We ran DFT (r2SCAN) on an In3HfMg2(010) slab (Cmmm, #65) (remark: on (010), next to In and Mg) and found that its H2 dissociation barrier starting from the gas-phase molecule at the r2SCAN level is 0.662 eV, its r²SCAN co-adsorption energy of adjacent H2 fragments is 0.26 eV and its r2SCAN TS energy for H2 dissociation relative to the gas-phase molecule and clean surface is 0.66 eV.
When PtNd (Cmcm, #63) is calculated with DFT (r2SCAN), the density is 11.69 g/cm³, the formation energy with respect to competing phases is 6 meV atom⁻¹ and the total density of states (TDOS) at E_F is 0.64 per eV per atom.
When a SnAu2SrS4(001) slab (I222, #23) is calculated with DFT (r2SCAN), the surface energy is 0.1 J/m².
We ran DFT (r2SCAN) on CaNiIn4 (Cmcm) and found that its V/N is 22 Å³/atom. In experiments on CaNiIn4 (Cmcm), the volume is 22.13 Å³/atom (diffraction).
We ran r2SCAN+D4 on the (100) surface of AgHgBr3 (Cmc21) and found that its surface energy is 0.2 J/m².
We ran r2SCAN+rVV10 on a neutral vacancy on the selenium sublattice in AlZnAsSe (R3m, #160) (Se-rich chemical potentials) and found that its formation enthalpy is 4.1 eV.
We ran r2SCAN+rVV10 on an Ir3ThSi2(11-21) slab (P6/mmm, #191) and found that its surface energy is 2.0 J/m².
We ran r2SCAN+rVV10 on Hg3ZnS4 (I-42m) and found that its K_0 is 66 GPa.
When a HfTeO5(11-2) slab (C2/c, #15) is calculated with DFT (r2SCAN), the ionisation energy is 7.2 eV.
We ran the study of a defect (r2SCAN, against HSE06's band edges) on an interstitial phosphorus atom in HfSr4O6 (R-3c, #167) and found that its defect formation enthalpy at mid-gap E_F under the growth conditions most favourable to the defect is 3.00 eV and its formation energy of the interstitial with the Fermi level at midgap, referenced to the pure element is 2.14 eV.
When DyNd3 (P6_3/mmc, #194) is calculated with r2SCAN+rVV10 (remark: 4f moments left out), the magnetic moment per atom is 0.0 μB per atom.
When a Zr2Se3S3(001) slab (Pm, #6) is calculated with r2SCAN+rVV10 (remark: from the mean of two unlike faces), the electron affinity (semilocal DFT) is 4.68 eV and the ionization potential (semilocal DFT) is 5.57 eV.